{"compound": "tetragonal Cd4SnTe5", "space_group": "No. 139", "method": "optB86b-vdW", "calculated band gap Eg [eV]": 0.0}
{"compound": "Ag2SiTeO6", "space_group": "R3", "method": "DD-RSH-CAM+SOC", "calculated smallest valence-to-conduction band gap at the same k-point [eV]": 4.007}
{"compound": "tetragonal Zr2AgGa", "space_group": "No. 123", "method": "HSE06", "formation enthalpy [eV/atom]": -0.3}
{"compound": "trigonal InGa7Se6S2", "space_group": "No. 156", "system": "at 2 GPa", "method": "rVV10", "remark": "without LO-TO splitting", "highest optical phonon frequency at Γ [1/cm]": 315}
{"compound": "hexagonal SrPd2In", "space_group": "No. 194", "system": "uniaxial [11-20] strain of -1%", "method": "HSEsol", "near-Fermi-level density of states (DOS, window half-width ≈ 0.2 eV) [states/eV per atom]": 0.366, "total energy per atom referenced to zero strain [meV per atom]": 1.021, "uniaxial stress (tension positive) [GPa]": -1.322}
{"compound": "monoclinic Ir2BiSbP2", "space_group": "No. 4", "method": "HSE12", "remark": "doubtful: it includes the strain energy of another functional's geometry", "formation energy referenced to the P21/c phases of IrSbP and IrBiP [meV per atom]": 9.056}
{"compound": "tetragonal lanthanum oxybromide (LaOBr)", "space_group": "No. 129", "method": "PBEsol", "min. optical phonon freq. at Γ (imag. as negative) [1/cm]": 93.09, "average κL at 300 K [W m-1 K-1]": 4.808, "in-plane (⊥ c) lattice thermal conductivity at 300 K [W m-1 K-1]": 6.298, "c-axis κ_lat at 300 K [W m-1 K-1]": 1.826, "direction-averaged lattice contribution to the thermal conductivity at 300 K with every element isotopically pure [W m-1 K-1]": 4.842}
{"compound": "L12 NbRu3", "space_group": "Pm-3m", "method": "MS2", "calculated band gap Eg [eV]": 0.0, "lab value": "NbRu3 (phase not stated): band gap = 0 eV (a metal, no gap)"}
{"compound": "rhombohedral ordered CGe0.5Si3.5", "space_group": "No. 160", "method": "PBEsol", "mean atomic volume [Å³/atom]": 16}
{"compound": "tetragonal ordered Ge0.25Si0.75", "space_group": "No. 122", "system": "+3% axial strain along [100] at fixed cross-section", "method": "Tersoff (force field)", "remark": "without LO-TO splitting", "highest optical phonon frequency at Γ [1/cm]": 505, "lab value": "Ge0.25Si0.75 (diamond-type random alloy, Fd-3m): highest zone-centre phonon = 502 cm⁻¹ (film, 300 K, Raman scattering)"}
{"compound": "hexagonal ordered Na0.5Li0.5Se", "space_group": "No. 187", "method": "BEEF-vdW", "remark": "without LO-TO splitting", "highest optical phonon frequency at Γ [1/cm]": 290}
{"compound": "InAl4N2P3", "space_group": "R3m", "method": "PBEsol+D3(BJ)", "remark": "doubtful: it includes the strain energy of another functional's geometry", "formation enthalpy [eV/atom]": -0.5}
{"compound": "trigonal CsBaGaCl6", "space_group": "No. 149", "method": "PBEsol", "remark": "without LO-TO splitting", "highest optical phonon frequency at Γ [1/cm]": 267}
{"compound": "CsRbCd2Sb2", "space_group": "P4mm", "method": "PBEsol", "remark": "without LO-TO splitting", "highest optical phonon frequency at Γ [1/cm]": 140}
{"compound": "trigonal ordered Sn0.5Ge0.5", "space_group": "No. 164", "system": "at 2 GPa", "method": "MACE-MPA-0 (machine-learned potential)", "remark": "without LO-TO splitting", "highest optical phonon frequency at Γ [1/cm]": 232}
{"compound": "trigonal SnPbGe2Te6", "space_group": "No. 149", "method": "rVV10", "remark": "doubtful: the cell and its end members may not have kept one structure", "formation energy referenced to the P-31m phases of SnGeTe3 and PbGeTe3 [meV per atom]": -2.810}
{"compound": "tetragonal ZrIrNiSi2", "space_group": "No. 119", "system": "using the ZrCoNiSi2 cell parameters", "method": "r2SCAN", "min. optical phonon freq. at Γ (imag. as negative) [1/cm]": 153.5}
{"compound": "orthorhombic WCoPt", "space_group": "No. 44", "system": "uniaxial [010] strain of -1%", "method": "PET-OMat-S (machine-learned potential)", "min. optical phonon freq. at Γ (imag. as negative) [1/cm]": 114.0}
{"compound": "Ge", "space_group": "P43212", "system": "+1.12% shear strain between [110] and [001]", "method": "PBEsol", "remark": "without LO-TO splitting", "highest optical phonon frequency at Γ [1/cm]": 283, "lab value": "Ge (Fd-3m): highest zone-centre phonon = 300 cm⁻¹ (at room temperature, by Raman spectroscopy, on intrinsic Ge)"}
{"compound": "rhombohedral BaCrF6", "space_group": "No. 166", "system": "at 12 GPa", "method": "SOGGA11", "calculated band gap Eg [eV]": 0.0}
{"compound": "tetragonal NbRh2Zn", "space_group": "No. 139", "method": "PBEsol", "formation enthalpy [eV/atom]": -0.5}
{"compound": "orthorhombic In5NAs4", "space_group": "No. 44", "method": "PBEsol", "near-Fermi-level density of states (DOS, window half-width ≈ 0.2 eV) [states/eV per atom]": 0.037, "modulus of rigidity (Hill average) [GPa]": 27.94, "modulus of elasticity (Hill average) [GPa]": 73.04, "Poisson's ratio νH in the Hill approximation": 0.307, "theoretical Vickers hardness (Hv, empirical model) [GPa]": 4.220, "vL (polycrystal) [km/s]": 4.131}
{"compound": "orthorhombic nickel monoboride (NiB)", "space_group": "No. 62", "method": "r2SCAN", "near-Fermi-level density of states (DOS, window half-width ≈ 0.2 eV) [states/eV per atom]": 0.377}
{"compound": "rhombohedral PdPtNiSi3", "space_group": "No. 160", "method": "SG4", "near-Fermi-level density of states (DOS, window half-width ≈ 0.2 eV) [states/eV per atom]": 0.353}
{"compound": "Co5Pd", "space_group": "P-3m1", "system": "at 15 GPa", "method": "HSE06", "remark": "doubtful: the run may have ended in a false, metastable or unconverged electronic or spin state", "near-Fermi-level density of states (DOS, window half-width ≈ 0.2 eV) [states/eV per atom]": 0.401, "spin polarization ratio near the Fermi energy [%]": -45.91, "largest on-site spin moment [μB]": 2.151}
{"compound": "orthorhombic In3As2Sb", "space_group": "No. 44", "method": "HSE06", "calculated band gap Eg [eV]": 0.2}
{"compound": "tetragonal Zn2GeTe4", "space_group": "No. 82", "method": "SevenNet-l3i5 (machine-learned potential)", "elastic constant C44 [GPa]": 22.96, "Poisson's ratio νH in the Hill approximation": 0.279, "vL (polycrystal) [km/s]": 3.217, "transverse wave speed cT in a polycrystalline solid [km/s]": 1.781, "Debye characteristic temperature from elastic data [K]": 188.0}
{"compound": "Ni3In", "space_group": "P63/mmc", "method": "PET-OMat-S (machine-learned potential)", "remark": "without LO-TO splitting", "highest optical phonon frequency at Γ [1/cm]": 260}
{"compound": "tetragonal Ba3Y", "space_group": "No. 123", "method": "TPSS", "remark": "doubtful", "⟨vF⟩ [10⁵ m/s]": 2.286}
{"compound": "Nb3VC2Si2", "space_group": "Pm", "method": "AM05", "near-Fermi-level density of states (DOS, window half-width ≈ 0.2 eV) [states/eV per atom]": 0.511}
{"compound": "KO2Cl", "space_group": "C2/c", "method": "r2SCAN", "directional harmonic mean hole mass ⟨1/mh*⟩⁻¹ [m_e]": 5.848}
{"compound": "full-Heusler NbFe2Ga", "space_group": "Fm-3m", "method": "LDA", "calculated band gap Eg [eV]": 0.0}